Simulation summary

Calculations on In$_{2}$Te$_{3}$ (P2$_{1}$/m, No. 11) (using the Sc$_{2}$Te$_{3}$ cell parameters) with r²SCAN yield a lowest Γ-point phonon frequency excluding acoustic modes (imaginary reported as negative) of 19.55 cm⁻¹. With PET-OMAD-S (machine-learned potential), we obtain for Cu$_{2}$Al$_{2}$SeS$_{3}$ (C2, No. 5) (+1% strain applied along the [010] axis) a lowest Γ-point phonon frequency excluding acoustic modes (imaginary reported as negative) of 66.47 cm⁻¹. Calculations on WRu$_{2}$Ni (P4/mmm, No. 123) (+2% strain applied along the [001] axis) with r2SCAN-L yield a N(E) within ~0.2 eV of E$_{F}$ of 0.641 states/eV per atom, a Fermi velocity averaged over the Fermi surface of 4.296 10⁵ m/s, an energy relative to the unstrained structure of 3.486 meV per atom and a longitudinal stress in uniaxial tension (+) or compression (−) of 4.527 GPa. Calculations on ZnLa3O (Pm-3m) (on the lattice of MgLa3O) with SCAN (remark: doubtful) yield a N(E) within ~0.2 eV of E$_{F}$ of 0.631 states/eV per atom. Calculations on WC-type NbN (P-6m2) (-3% biaxial strain in the (10-10) plane) with GGA-PBEsol yield a theoretical electronic band gap of 0.00 eV. In experiments on unstrained NbN (δ, cubic, Fm-3m), the band gap is 0 eV (a metal, no gap). With PET-MAD-S 1.6 (machine-learned potential), we obtain for InAl$_{3}$AsSb$_{3}$ (Amm2, No. 38) an average volume per atom of 29.1 Å³ per atom. Calculations on SrGe$_{2}$ (I4$_{1}$/amd, No. 141) with GGA-PBEsol yield a K$_{0}$ of 48 GPa. Calculations on Ga$_{5}$InN$_{6}$ (P3m1, No. 156) with RPA@r2SCAN yield a formation energy per atom of -0.49 eV per atom. Calculations on Mg$_{2}$Sc$_{6}$NO (Fm$\bar{3}$m, No. 225) with WC (remark: doubtful: the average over energy may be far from the value at the Fermi level itself, and can even change the other way) yield a N(E) within ~0.2 eV of E$_{F}$ of 0.791 states/eV per atom. With r²SCAN, we obtain for Sr$_{3}$Cu$_{2}$AgAs$_{3}$ (R32, No. 155) a mass density of 5.693 g/cm^3, a mean nearest-neighbor separation of 2.709 Å, a unit cell dimension a of 7.452 Å, a cell parameter along the c axis of 13.15 Å, a mean interatomic distance between copper and its 3 nearest neighbouring atoms of 2.425 Å and a mean interatomic distance between silver and its 3 nearest neighbouring atoms of 2.607 Å. With GGA-PBEsol, we obtain for Sn6SiO8 (F-43m) a median ħω of optical transitions of 4.660 eV, a Hill-averaged Poisson ratio of 0.286, a polycrystalline longitudinal sound velocity of 3.668 km s⁻¹, a polycrystalline shear wave velocity of 2.007 km s⁻¹ and a θ$_{D}$ from the mean sound velocity of 253.6 K. With optB88-vdW, we obtain for Ta$_{6}$CSb (R$\bar{3}$, No. 148) an average volume per atom of 17.2 Å³ per atom. Calculations on MnNi$_{2}$Al$_{3}$ (P4/mmm, No. 123) with PET-OMat-S (machine-learned potential) yield a lowest Γ-point phonon frequency excluding acoustic modes (imaginary reported as negative) of 140.9 cm⁻¹. With PET-OMat-S (machine-learned potential), we obtain for Ta$_{2}$Cu (Fmmm, No. 69) (remark: without LO-TO splitting) a highest Γ-point phonon frequency of 196 cm⁻¹. Calculations on Cd4Cu4As3P (I4mm) with PET-OMAD-S (machine-learned potential) yield a G$_{VRH}$ of 13.44 GPa, a Young's modulus E in the Hill approximation of 38.28 GPa, an elastic modulus C$_{11}$ of 86.55 GPa, an elastic modulus C$_{12}$ of 81.18 GPa, an elastic modulus C$_{13}$ of 73.23 GPa and an elastic modulus C$_{33}$ of 141.5 GPa. With r²SCAN, we obtain for In$_{3}$GaP$_{3}$As (Pm, No. 6) (remark: without LO-TO splitting) a highest Γ-point phonon frequency of 347 cm⁻¹. With r²SCAN, we obtain for Al3GaN2P2 (Cmm2) an average volume per atom of 15.0 Å³ per atom. Calculations on BaZn$_{2}$GeAs (I4mm, No. 107) with SevenNet-0 (machine-learned potential) yield a K$_{0}$ of 49 GPa. Calculations on Rb$_{2}$CsIrO$_{6}$ (Fm$\bar{3}$m, No. 225) with GGA-PBEsol yield a CBM effective mass of 1.14 m_e. Calculations on MoCoNi$_{2}$Al$_{2}$ (I4/mmm, No. 139) with EAM (force field) yield a G$_{VRH}$ of 34.26 GPa, a Young's modulus E in the Hill approximation of 92.34 GPa, a highest zone-center phonon frequency of the computed cell of 300.6 cm⁻¹, an alloy formation enthalpy from the P4/mmm parent compounds MoNi$_{3}$Al$_{2}$ and MoCo$_{3}$Al$_{2}$ of -0.962 meV per atom, a Hill-averaged Poisson ratio of 0.348 and a polycrystalline longitudinal sound velocity of 4.737 km s⁻¹. With r2SCAN+D4, we obtain for LaLuCu2O2Se2 (P4mm) (-0.8% uniaxial strain along [100]) an energy relative to the unstrained structure of 0.499 meV per atom and a longitudinal stress in uniaxial tension (+) or compression (−) of -1.193 GPa. With N12-SX, we obtain for CdPtNiPb (F$\bar{4}$3m, No. 216) a N(E) within ~0.2 eV of E$_{F}$ of 0.352 states/eV per atom and a Fermi velocity averaged over the Fermi surface of 8.427 10⁵ m/s. Calculations on SrLaAg$_{2}$As$_{2}$ (P$\bar{3}$m1, No. 164) with PET-MAD-S 1.6 (machine-learned potential) (remark: without LO-TO splitting) yield a highest Γ-point phonon frequency of 172 cm⁻¹. With DFT-LDA, we obtain for 1T-PdSe2 (P-3m1) (+1% uniaxial strain along [0001]) (remark: without LO-TO splitting) a highest Γ-point phonon frequency of 232 cm⁻¹. Measurements on unstrained PdSe2 (orthorhombic puckered pentagonal layered, Pbca) find a highest zone-centre phonon of 271.5 cm⁻¹ (300 K, Raman). Calculations on gamma-GaSe with HSE06+D3 yield a lowest Γ-point phonon frequency excluding acoustic modes (imaginary reported as negative) of 58.95 cm⁻¹. Calculations on Na$_{3}$TaS$_{2}$Se$_{2}$ (Fmm2, No. 42) with HSE yield a mass density of 3.916 g/cm^3, a mean nearest-neighbor separation of 2.550 Å, a unit cell dimension a of 9.597 Å, a b of 11.04 Å, a cell parameter along the c axis of 7.557 Å and a mean Ta-site bond distance (CN = 4) of 2.341 Å. With GGA-PBEsol, we obtain for Hf2SnSTeSe4 (P1) (remark: doubtful: it includes the strain energy of another functional's geometry) a formation energy per atom of -0.88 eV per atom. Calculations on AgCu$_{2}$I$_{4}$ (P$\bar{4}$2m, No. 111) ((001) in-plane biaxial strain of +1.2%) with optPBE-vdW (remark: doubtful: the average over energy may be far from the value at the Fermi level itself, and can even change the other way) yield a N(E) within ~0.2 eV of E$_{F}$ of 0.792 states/eV per atom. With GGA-PBEsol, we obtain for In$_{2}$Ga$_{2}$BSb$_{5}$ (I$\bar{4}$m2, No. 119) a θ$_{D}$ from the mean sound velocity of 229.1 K. Calculations on ScGaAl$_{2}$N$_{4}$ (P2/m, No. 10) with TM yield a formation energy per atom of -1.16 eV per atom. With r²SCAN, we obtain for Pb3GeSi6 (R3m) an average volume per atom of 25.9 Å³ per atom. Calculations on SrMg$_{2}$Si$_{2}$O$_{7}$ (Imm2, No. 44) with HSE yield a theoretical E$_{g}$^dir of 6.184 eV.